| crystal | space group | system | functional | result | expt. |
|---|---|---|---|---|---|
| Cu3Au-type Pt₃Sn | - | - | SevenNet-l3i5 (machine-learned potential) | bulk modulus B 195 GPa | - |
| tetragonal Pb₄C₃Ge | P-4m2 | - | PBE+D3(BJ) | theoretical VBM–CBM gap 0.00 eV | - |
| orthorhombic SiO₂ | Pccn | - | rigid-ion Morse (force field) | cell volume per atom 13.7 Å3/atom | SiO2 (P3221): volume = 12.56 Å³/atom (298 K, diffraction) |
| orthorhombic ordered Sn₀.₅Si₀.₅O₂ | Pmmm | at 5 GPa | r²SCAN | d_max from Si to its first coordination shell 1.977 Å; change in cell volume -1.949 % | - |